{"compound": "HfVO4", "space_group": "Cm", "method": "PET-OMat-S (machine-learned potential)", "mean atomic volume [Å³/atom]": 13.6}
{"compound": "Cd2Zn2S3Se", "space_group": "P3m1", "method": "DFT-PBE", "me* [m₀]": 0.13}
{"compound": "Zr3Cl4F2", "system": "two-dimensional structure, uniaxially strained in-plane by +1.5%, normal to a shortest lattice vector", "method": "DFT-PBEsol", "electron affinity χ [eV]": 2.93}
{"compound": "cubic Rb2Te", "method": "rev-vdW-DF2", "bulk modulus B [GPa]": 13}
{"compound": "Nb4Te3", "space_group": "R-3m", "method": "optB88-vdW", "DOS near EF (about ±0.2 eV) [states/eV per atom]": 1.053}
{"compound": "WSnS4", "space_group": "P-6m2", "method": "PBE+D3(BJ)", "formation energy [eV/atom]": -0.48}
{"compound": "rutile-type ZrO2", "space_group": "P42/mnm", "method": "DFT-PBE", "calculated bandgap [eV]": 3.66, "observed": "ZrO2 (phase not stated): band gap = 5.8 eV (indirect)"}
{"compound": "LiInO2", "space_group": "P41212", "method": "DFT-PBEsol", "Debye temperature ΘD from the average sound velocity [K]": 302.4}
{"compound": "MgI2", "space_group": "P42/nmc", "method": "DFT (LDA)", "mean atomic volume [Å³/atom]": 37.7, "observed": "MgI2 (P-3m1): volume = 34.18 Å³/atom (150 K, diffraction)"}
{"compound": "CdZn2Ga2O6", "space_group": "R3m", "method": "MACE-MPA-0+D3(BJ) (machine-learned potential)", "formation energy [eV/atom]": -1.67}
{"compound": "Mn7FeNi8", "space_group": "Fmmm", "system": "uniaxial strain ∥ [100]: +1%, transverse dimensions constant", "method": "DFT-PBE", "DOS near EF (about ±0.4 eV) [states/eV per atom]": 0.814, "spin polarization near the Fermi level [%]": -50.41, "largest atomic spin magnetic moment [μB]": 3.480, "strain energy Es [meV per atom]": 0.718, "uniaxial normal stress (compression negative) [GPa]": 1.807}
{"compound": "InGaN2", "space_group": "P3m1", "method": "DFT (LDA)", "mean atomic volume [Å³/atom]": 13.0}
{"compound": "spinel CdCr2Se4", "space_group": "Fd-3m", "method": "HSEsol", "calculated bandgap [eV]": 1.26, "observed": "optical gap = 1.32 eV (spinel, 298 K, optical absorption edge)"}
{"compound": "GeSi3", "space_group": "P3m1", "system": "-1% biaxial strain in the (10-10) plane", "method": "PET-OMat-S (machine-learned potential)", "mean atomic volume [Å³/atom]": 20.8}
{"compound": "L11 PtCu", "space_group": "R-3m", "method": "DFT-PBEsol", "resistivity–mean free path product in the basal plane [10⁻¹⁶ Ω m²]": 6.619, "out-of-plane (c-axis) ρλ product [10⁻¹⁶ Ω m²]": 14.82}
{"compound": "In7AlN8", "space_group": "Pm", "system": "under biaxial strain of +1% in the (001) plane, other dimensions fixed", "method": "GFN1-xTB (tight binding)", "strain energy Es [meV per atom]": 1.848, "avg. in-plane stress (+ = tension) [GPa]": 1.722}